Simulation summary

crystal & symmetry & case & theory & result & observed \\
\hline
cubic PtSTe & F-43m & - & PBEsol & bulk modulus 46 GPa & - \\
tetragonal ordered Nb$_{0.5}$Ta$_{0.5}$W & P4mm & - & PBE & density of states within about 0.2 eV of the Fermi level 0.596 states/eV per atom; mean Fermi velocity 7.222 10⁵ m/s & - \\
orthorhombic ordered In$_{0.75}$Ga$_{0.25}$Te$_{0.875}$S$_{0.125}$ & Amm2 & - & r2SCAN & lattice constant a 6.921 Å; lattice constant b 12.02 Å; lattice constant c 12.04 Å; density 5.814 g/cm³; mean distance to the nearest neighbour 2.836 Å; shortest distance from In to its first shell of neighbours 2.497 Å & - \\
monoclinic NbPtS$_4$ & C2/m & at 1 GPa & PBE+D3(BJ) & longest distance from Nb to its first shell of neighbours 2.469 Å; change in volume -2.322 % & - \\
cubic TiO$_2$ & Fm-3m & - & PBE & volume 9 Å³/atom & TiO2 (P42/mnm): volume 10.38 Å³/atom (diffraction) \\
YAl3N4 & Pm-3m & - & PBE & hole mass (harmonic mean over directions) 0.411 m_e & - \\
GaAlSe3 & R32 & - & WC & volume 21 Å³/atom & - \\
HgZnPI & Pmm2 & -1% biaxial strain in the (001) plane & LDA & computed band gap 1.3 eV & - \\
zinc blende ZnO & - & -1.5% uniaxial strain along [111] & PET-OMat-S (machine-learned potential) & volume 12 Å³/atom & unstrained ZnO (P63mc): volume 11.90 Å³/atom (298 K, diffraction) \\
tetragonal ordered Ba$_{0.5}$Sr$_{0.5}$ZrO$_3$ & P4/mmm & at 6 GPa & PBE & lattice constant a 4.154 Å; lattice constant c 8.307 Å; density 5.831 g/cm³; mean distance to the nearest neighbour 2.239 Å; shortest distance from Zr to its first shell of neighbours 2.049 Å; longest distance from Zr to its first shell of neighbours 2.104 Å & - \\
HfTa3C2N2 & P3m1 & - & LDA & density of states within about 0.2 eV of the Fermi level 0.453 states/eV per atom & - \\
rhombohedral Ag$_3$PS$_3$ & R3c & - & PET-OMat-S (machine-learned potential) & volume 22 Å³/atom & - \\